DFT results

According to rev-vdW-DF2, cubic InN has a cell volume per atom of 16.2 Å3/atom. When InN (P63mc) is measured, the volume is 15.39 Å³/atom (diffraction). According to DFT-LDA, L12 PtCu3 has an average DOS within approximately ±0.2 eV of the Fermi level of 0.441 states/eV per atom. According to DFT (PBE), Mg2AsCl in No. 160 (+2.25% uniaxial strain along [0001]) has a ΔE vs. the undeformed cell of 0.769 meV/atom and a uniaxial normal stress (compression negative) of 0.406 GPa. According to GLLB-SC, NaBiSn2O6 in No. 99 has a computed minimum direct band gap of 4.061 eV. At the r2SCAN meta-GGA level, Sb2Si2O7 in Fd-3m shows a formation energy of -1.97 eV per atom. At the revPBE+D3(BJ) level, InGa3Al2As6 in P3m1 shows a formation energy of -0.26 eV per atom. According to DFT (PBEsol), Mg2Zn3S4Se in No. 160 (+3% biaxial strain in the (0001) plane) has a cell volume per atom of 21.9 Å3/atom. According to r2SCAN meta-GGA, LaAu2 in No. 74 has a crystallographic density D_x of 12.21 g cm⁻³, an average nearest-neighbor distance ⟨d_NN⟩ of 2.931 angstrom, a length of lattice vector a of 4.734 angstrom, a cell parameter along the b axis of 7.383 angstrom, a lattice parameter c of 8.292 angstrom and an average distance from the Au site to its 4 nearest neighbors of 2.887 angstrom. According to PBE+D3, Al2AsSb in No. 115 (on the lattice of Ga2AsSb) has a lowest Γ-point phonon frequency excluding acoustic modes (imaginary reported as negative) of 80.43 cm⁻¹. At the DFT (PBE) level, Al3InN4 in No. 215 (at 4.5 GPa) shows a length of lattice vector a of 4.520 angstrom, a crystallographic density D_x of 4.526 g cm⁻³, an average nearest-neighbor distance ⟨d_NN⟩ of 1.936 angstrom, a minimum distance from In to its nearest neighbors of 2.113 angstrom, a longest In bond length in the first coordination shell of 2.113 angstrom and a volumetric change of -2.440 %. According to DFT-LDA, Sn2SSe in R-3m (-3% biaxial strain in the (10-10) plane) has a ΔE vs. the undeformed cell of 12.41 meV/atom and a mean in-plane stress σ_∥ (positive = tensile) of -2.853 GPa. At the DFT (PBE) level, Hf2NbMoN4 in No. 187 (+1% biaxial strain in the (0001) plane) shows an average DOS within approximately ±0.2 eV of the Fermi level of 0.450 states/eV per atom, a ΔE vs. the undeformed cell of 4.058 meV/atom and a mean in-plane stress σ_∥ (positive = tensile) of 5.538 GPa. According to DFT (PBEsol), TiVN2 in No. 25 has an average DOS within approximately ±0.2 eV of the Fermi level of 0.774 states/eV per atom and a mean Fermi velocity ⟨v_F⟩ of 2.184 10⁵ m/s. According to DFT (PBE), ScRuGe2 in No. 225 has an average DOS within approximately ±0.2 eV of the Fermi level of 0.576 states/eV per atom and a mean Fermi velocity ⟨v_F⟩ of 4.140 10⁵ m/s. According to revPBE, VO2 in No. 141 has a total magnetic moment per atom of 0.33 μB per atom. According to WC, ReMoS6 in No. 123 (at 4 GPa) (remark: doubtful) has an average DOS within approximately ±0.2 eV of the Fermi level of 0.785 states/eV per atom. At the DFT (PBE) level, La2BiAlO6 in P4/mmm (remark: doubtful) shows a density of states at the Fermi energy of 0.299 states/eV per atom. At the PET-OMat-S (machine-learned potential) level, EuGeN2 in No. 156 (+2% biaxial strain in the (0001) plane) shows a cell volume per atom of 16.5 Å3/atom. At the DFT-LDA level, Cu2MnSn in No. 63 (-2.25% biaxial strain in the (100) plane) shows a total magnetic moment per atom of 0.91 μB per atom. As measured, unstrained Cu2MnSn (Fm-3m) has a saturation moment per atom of 1.02 μB. At the PBE0@PBE level, a two-dimensional (2D) nanosheet of SnGeS2 (remark: doubtful) shows an EA of 2.59 eV. According to PBE0, Si2GeSn in No. 25 has a computed band gap E_g of 1.31 eV. At the mBJ level, In2Ga3Al3N8 in No. 6 (-3% biaxial strain in the (001) plane, other dimensions held) shows a m_e* of 0.32 m_e. At the DFT (PBEsol) level, LaCuS2 in No. 14 (+2% uniaxial strain along [010]) shows a length of lattice vector a of 6.441 angstrom, a cell parameter along the b axis of 7.380 angstrom, a lattice parameter c of 6.803 angstrom, a crystallographic density D_x of 5.526 g cm⁻³, an average nearest-neighbor distance ⟨d_NN⟩ of 2.448 angstrom and a minimum distance from La to its nearest neighbors of 2.849 angstrom. In experiments on LaCuS2 (P21/c), a = 6.619, b = 7.31, c = 6.926 Å (diffraction, on the paper's own axes). In experiments on unstrained LaCuS2 (monoclinic, P21/c), the density is 5.29 g/cm³ (single crystal, directly measured density). At the DFT (PBEsol) level, TaMoN2 in No. 174 shows a formation energy of -0.92 eV per atom.